Computed values

Crystal & Symmetry & Case & Functional & Remark & Result & experiment \\
\hline
Pt3Te2 & - & sheet, +1% biaxial strain in its plane & PBE & doubtful & density of states within about 0.2 eV of the Fermi level 0.346 states/eV per atom & - \\
WC-type NbN & P$\bar{6}$m2, No. 187 & at 2.5 GPa & PBE & - & density of states within about 0.2 eV of the Fermi level 0.113 states/eV per atom & - \\
NbMoN$_{2}$ & P6$_{3}$/mmc, No. 194 & -1.5% biaxial strain in the (0001) plane & RPBE & - & density of states within about 0.2 eV of the Fermi level 0.318 states/eV per atom & - \\
NbPI & P$\bar{6}$m2, No. 187 & at 2 GPa & rev-vdW-DF2 & - & density of states within about 0.2 eV of the Fermi level 0.629 states/eV per atom & - \\
Ti4CoAlN2 & P-6m2 & - & SCAN & - & density of states within about 0.2 eV of the Fermi level 0.745 states/eV per atom & - \\
MnBi & P6$_{3}$/mmc, No. 194 & - & revTPSS & - & density of states within about 0.2 eV of the Fermi level 0.439 states/eV per atom; spin polarisation near the Fermi level 4.43 %; largest spin moment on one atom 3.537 μB & ordered moment = 3.5 μB (single crystal, for Mn, 300 K, single-crystal neutron diffraction) \\
PdAuAgIn & F-43m & +1.5% biaxial strain in the (111) plane & LDA (VWN) & - & density of states within about 0.2 eV of the Fermi level 0.320 states/eV per atom; mean Fermi velocity 11.55 10⁵ m/s & - \\
HfPtS$_{2}$Te$_{2}$ & - & two-dimensional crystal, +1% uniaxial strain in its plane, at right angles to a shortest lattice vector & PBE & - & density of states within about 0.2 eV of the Fermi level 0.255 states/eV per atom & - \\